alpha-KAlH₄ by r2SCAN → volume per atom 15.2 Å^3/atom; vs observed: volume 16.02 Å³/atom (diffraction)
CuFeBr2Cl2 (space group C2) by r2SCAN+U+rVV10 → volume per atom 25.8 Å^3/atom
Mn₄Rh₂As₃ (space group Amm2) by r2SCAN → volume per atom 15.2 Å^3/atom
USiAsO (space group Pmmn) by r2SCAN → volume per atom 18.3 Å^3/atom
Rb₂KNpF₈ (space group I4̄m2) by r2SCAN → volume per atom 18.4 Å^3/atom
TaMoIr2 (space group P4/mmm) by r2SCAN → volume per atom 15.3 Å^3/atom
DyVO4 (space group I41/amd) by r2SCAN → volume per atom 13.2 Å^3/atom; vs observed: volume 13.42 Å³/atom (diffraction)
Cs4PtS (space group P4/mmm) by r2SCAN → volume per atom 44.9 Å^3/atom
Ba3Sr5Cu4Co4O24 (space group Cm) by r2SCAN+U → volume per atom 11.8 Å^3/atom
Mg₂AuSn (space group P4/mmm) by r2SCAN → volume per atom 20.6 Å^3/atom
Co₃F₈·2H₂O (space group P1̄) by r2SCAN+U → volume per atom 10.4 Å^3/atom
MgV4O10 (space group P-1) by r2SCAN+U → volume per atom 13.5 Å^3/atom
LaY6In (space group P4/mmm) by r2SCAN → volume per atom 31.8 Å^3/atom
C18H14Cl4N2O6 (space group P-1) by r2SCAN+rVV10 → volume per atom 10.8 Å^3/atom; vs observed: volume 11.39 Å³/atom (296 K, diffraction)
Cr₂CoIr (space group P4/mmm) by r2SCAN → volume per atom 12.7 Å^3/atom
AlGe (space group Imm2) by r2SCAN → volume per atom 21.6 Å^3/atom